When Cs2TlCl3 [Immm] is calculated with DFT (PBEsol), the enthalpy of formation is -1.67 eV atom⁻¹. As measured, AgAlO2 (P63/mmc) has a volume of 11.09 Å³/atom (diffraction). We ran PBEsol+D3 on delafossite AgAlO2 [R-3m] and found that its volume is 10.9 Å3/atom. We ran SevenNet-0 (machine-learned potential) on ErSeF [P4/nmm] and found that its K0 is 87 GPa. When Ga2BAs2Sb [Imm2] is calculated with GW (G0W0 from r2SCAN), the computed band gap Eg is 1.29 eV. We ran HISS+SOC on IrCdNaH6 [F-43m] and found that its frequency of the lowest Γ-point optical mode (negative values denote imaginary frequencies) is 67.92 cm^-1. When Hf4Si2AsPTe4 [I-42m] is calculated with rVV10, the volume is 23.4 Å3/atom. Experiment gives unstrained CdTe (zincblende, F-43m) a static permittivity of 10.2 (300 K). We ran DFT (r2SCAN) on sphalerite-type cadmium(II) telluride (under +3.38% shear between [001] and [110]) (remark: doubtful) and found that its static dielectric constant is 10.8. When ordered Zn0.5Cd0.25Hg0.25S0.75Se0.25 [Pm] ((001) plane strained biaxially by +1.2%) is calculated with hybrid DFT (HSE06) (remark: without LO-TO splitting), the top zone-centre optical mode is 303 cm^-1. When AlPS2Se2 [C2] is calculated with TM, the volume is 23.6 Å3/atom. When InAgCl4 [I-4] (same cell size and shape as NaInCl4) is calculated with DFT (PBEsol), the computed direct gap Eg,dir is 2.005 eV. We ran hybrid DFT (HSE06) on stannite HgCu2SiTe4 [I-42m] and found that its enthalpy of formation is -0.24 eV atom⁻¹. We ran PET-OMat-S (machine-learned potential) on PdPtFeTa [I-4m2] (+2% (001) biaxial strain, out-of-plane dimension fixed) and found that its frequency of the lowest Γ-point optical mode (negative values denote imaginary frequencies) is 106.1 cm^-1.